DFT results

Within DFT-r2SCAN, SrSbO2Br in P2_1/m is found to have a CBM effective mass of 0.94 mₑ. NbCoSi in F-43m was studied in DFT-PBEsol, where its CBM effective mass equals 0.21 mₑ. Within SCAN+rVV10, LaBr2I in P21/m (remark: doubtful) is found to have a CBM effective mass of 3.35 mₑ. Within revTPSS, Cu2C2N2SeS in Pm (1 + 1 superlattice) is found to have a CBM effective mass of 0.48 mₑ. Within DFT-HSE06, Ga2AsP in Pca21 (2 + 2 superlattice) is found to have a CBM effective mass of 0.17 mₑ. sphalerite (zinc sulfide) was studied in r2SCAN+D3(BJ), where its CBM effective mass equals 0.20 mₑ. In the lab, ZnS (F-43m) shows an electron mass of 0.2 m_e (infrared cyclotron resonance in pulsed fields). PNBrCl in Cm (2 + 2 superlattice) was studied in GLLB-SC, where its CBM effective mass equals 2.50 mₑ. Within TASK, SrMgO4 in C2 is found to have a CBM effective mass of 2.02 mₑ. Zn2SeS in P-4m2 (3 + 3 superlattice) was studied in DFT-PBEsol, where its CBM effective mass equals 0.13 mₑ. MgZnPN3 in Cm (1 + 1 superlattice) was studied in DFT-PBEsol, where its CBM effective mass equals 0.34 mₑ. aluminum telluride in I4_1md was studied in DFT-PBEsol, where its CBM effective mass equals 0.36 mₑ. Ag2InGaO4 in P2/c (2 + 2 superlattice) was studied in r2SCAN+D4, where its CBM effective mass equals 0.32 mₑ. Within DFT-PBEsol, ZnSnAsP in P-4 (2 + 2 superlattice) is found to have a CBM effective mass of 0.03 mₑ. LiHg2InSe2S2 in C2 (1 + 1 superlattice) was studied in DFT (LDA), where its CBM effective mass equals 0.08 mₑ. Within DFT-r2SCAN, Ba2SrMgSe4 in P2/m is found to have a CBM effective mass of 0.44 mₑ. Within DFT-PBEsol, SrCdBiH in P4/nmm is found to have a CBM effective mass of 0.18 mₑ.